DFT results

Calculations on a neutral Sb vacancy in AgAu7Ga2Sb2 (space group I4/mmm, tetragonal) (24-atom cell, chemical potentials of the pure elements) with PBEsol yield a defect formation enthalpy ΔHf of 0.86 eV.
With HSE06, we obtain for CMn2Zn (11-20) (space group R3m, rhombohedral) (t_film = 4.2 Å) a magnetic moment per atom of 1.55 μ_B/atom.
With SG4, we obtain for Al8CaMn4 (space group I4/mmm, tetragonal) (remark: not the ground state; doubtful) an average DOS within approximately ±0.4 eV of the Fermi level of 0.749 states/eV per atom.
With r2SCAN+SOC, we obtain for Al3Nb2Pt (space group P63/mmc, hexagonal) an average DOS within approximately ±0.4 eV of the Fermi level of 0.393 states/eV per atom.
With HSE06, we obtain for In6Ga6As11P (space group Amm2) a D_calc of 5.085 g/cm³, a nearest-neighbor distance averaged over all atoms of 2.500 Å, a lattice parameter along the a axis of 12.55 Å, a b lattice parameter of 10.19 Å, a lattice constant c of 10.02 Å and an average bond length from P to its 4 closest atoms of 2.422 Å.
With PBEsol, we obtain for Ca3La2 (space group R-3m) a formation energy of 0.03 eV per atom.
With MACE-MPA-0 (machine-learned potential), we obtain for BaSr2La4O9 (space group R3) an elastic tensor component C44 of 11.87 GPa, a frequency of the highest optical mode at Γ in the computed cell of 582.5 cm^-1, a ΔH_mix relative to Ba3La4O9 (R3) and Sr3La4O9 (R3) of -0.232 meV atom⁻¹, a Poisson's ratio (Hill) of 0.381, a polycrystalline longitudinal sound velocity of 4.560 km s⁻¹ and a S-wave velocity of the polycrystalline material of 2.002 km s⁻¹.
With r2SCAN+rVV10, we obtain for Fe3Ge (space group Fm-3m) an average DOS within approximately ±0.4 eV of the Fermi level of 0.773 states/eV per atom, a spin polarisation in the vicinity of the Fermi level of -49.21 % and a maximum spin magnetic moment on a single atom of 2.684 μ_B. Experiment gives Fe3Ge (Pm-3m) an ordered moment of 2.2 μB (for Fe, magnetization and Mossbauer spectroscopy).
With r2SCAN+rVV10, we obtain for PdSe3Si (space group C2/m, monoclinic) a conduction-band effective mass of 0.38 mₑ.
Calculations on a neutral Ti vacancy (next to 6 N) in CN5Ti2W4 (space group P3m1, trigonal) (48-atom cell, chemical potentials of the pure elements) with HSE06 (remark: doubtful: it includes the strain energy of another functional's geometry) yield a defect formation enthalpy ΔHf of 3.11 eV.
Calculations on Mo5WAl8 (space group Amm2) with PET-MAD-S 1.6 (machine-learned potential) yield an average volume per atom of 15.2 Å³/atom.
Calculations on an In dopant on a Si site in beta-O4SiSr2 (sublattice concentration 1/4) with r²SCAN (remark: doubtful) yield a substitution energy E_sub of 8.14 eV.
Calculations on PbSr2 (001) (space group Pnma, orthorhombic) (t_film = 20.2 Å) with r²SCAN yield an ionisation energy of 2.57 eV.
Calculations on a Mg dopant on a Si site (site 2 of 2) in O2Si (space group P-1, triclinic) (sublattice concentration 1/12) with PBEsol+D3(BJ) (remark: doubtful: it includes the strain energy of another functional's geometry) yield a substitution energy E_sub of 6.85 eV.
With HSEsol, we obtain for La4Mg3Y (110) (space group P4/mmm, tetragonal) (t_film = 13.6 Å) an average DOS within approximately ±0.2 eV of the Fermi level of 1.036 states/eV per atom.
Calculations on a neutral Cl interstitial in Cl2H4O2V (space group C2/m, monoclinic) (45 atoms/cell) with TASK (remark: not the ground state) yield a net spin magnetic moment per cell of 14 μ_B and a maximum spin magnetic moment on a single atom of 2.673 μ_B.
Calculations on a Br dopant on a Cl site in a sheet of Cl2CoO8 (sublattice concentration 1/6) with MS1 yield a conduction band minimum below the vacuum level of 5.56 eV.
With r²SCAN, we obtain for Hg2STe2Zn (space group I-4m2, tetragonal) a lattice parameter along the a axis of 4.393 Å, a lattice constant c of 18.57 Å, a D_calc of 6.985 g/cm³, a nearest-neighbor distance averaged over all atoms of 2.628 Å and a shortest nearest-neighbor distance of 2.606 Å.
With HSE06, we obtain for α-O2Te a calculated energy gap of 4.09 eV. Experimentally, it has an optical gap of 3.75 eV (α).
With r²SCAN, we obtain for a neutral N vacancy in ε-NNi3 (24 atoms/cell) an average DOS within approximately ±0.4 eV of the Fermi level of 0.912 states/eV per atom.
Calculations on a neutral Ge vacancy (site 1 of 3) in Ca2Ge4NbPt3 (space group P-4m2, tetragonal) (30-atom cell, chemical potentials of the pure elements) with MACE-MPA-0 (machine-learned potential) yield a defect formation enthalpy ΔHf of 0.87 eV.
Calculations on AgCu3 (100) (space group P4/nmm, tetragonal) (t_film = 4.1 Å) with PBEsol yield a surface energy per unit area of 1.63 J/m2.
With HSE06, we obtain for In8Ga4Sb9P3 (space group Fmm2) (remark: doubtful: it includes the strain energy of another functional's geometry) a formation energy of -0.23 eV per atom.
Calculations on Ge3Hf3Ni2 (space group Cmcm, orthorhombic) with SevenNet-0 (machine-learned potential) yield a formation energy of -0.74 eV per atom.
Calculations on an Ag dopant on a Ti site in NiSb2Ti3Zr3 (space group P31m, trigonal) (sublattice concentration 1/9) with PBEsol yield a substitution energy E_sub of 0.53 eV.
Calculations on a neutral Bi vacancy in Sr2ZnAsBi (space group Cmc21) (30-atom cell) with HSE06 yield a calculated maximum bandgap in the neighbourhood of the Fermi energy of 0.620 eV and a calculated E_LUMO − E_HOMO of 0.000 eV.
With r²SCAN, we obtain for CdP2Si chalcopyrite (110) (t_film = 6.0 Å) an ionisation energy of 5.52 eV.
Calculations on the (010) surface of Mg2Ir2Al (space group Immm) (11.1 Å film) with WC yield an average DOS within approximately ±0.2 eV of the Fermi level of 0.459 states/eV per atom.
Calculations on a neutral C interstitial in Ni2H (space group P-3m1) (27-atom cell, Ni-rich) with OFR2 (remark: doubtful: it includes the strain energy of another functional's geometry) yield a defect formation enthalpy ΔHf of 0.16 eV.
With r²SCAN, we obtain for AuPdSb2Sn6 (100) (space group C2, monoclinic) (t_film = 11.6 Å) (remark: doubtful: the cells may differ in a second way, such as a distortion that only some of them made, so their differences needn't come from the stated change) a work function of 4.20 eV.
Calculations on BRh3Sn (space group I4/mcm, tetragonal) with PBEsol yield a lowest zone-center optical phonon frequency (negative if imaginary) of 70.52 cm^-1.
Calculations on a B dopant on a C site in C2SeSnV4 (space group P-6m2, hexagonal) (sublattice concentration 1/8) with r2SCAN-L yield an average DOS within approximately ±0.4 eV of the Fermi level of 0.750 states/eV per atom.